3R graphite (C), atomically thin sheet, 2 layers thick
functional: rSCAN
work function: 4.42 eV
experimental value: C (graphene, P63/mmc): work function 4.31 eV (monolayer, film, 300 K, scanning Kelvin probe microscopy with gold-calibrated tip)

TiVGe4 (F222), (110) surface plane, d_slab = 8.5 Å
functional: PBEsol
work function: 4.09 eV

Ni2In3 (P-3m1), (10-10) surface plane, d_slab = 11.5 Å
functional: PBE
work function: 4.33 eV

Zr2Ni (I4/mcm), (101) surface plane, d_slab = 6.0 Å
functional: r²SCAN
work function: 3.54 eV

α-Zr (P63/mmc), (11-20) surface, 8.1 Å film
functional: PBEsol
work function: 2.51 eV
experimental value: Zr (P63/mmc): work function 4.09 eV

Ag (Fm-3m), (111) surface, 7.2 Å film
functional: AM05
work function: 4.60 eV
experimental value: work function 4.46 eV ((111) face)

rutile VO2 (P42/mnm), (001) surface, 4.2 Å film
functional: LDA
work function: 4.86 eV
experimental value: VO2 (P21/c): work function 4.81 eV

RuCuAl4 (P4/nmm), (100) surface, 4.1 Å film
functional: PBE+rVV10L
work function: 4.43 eV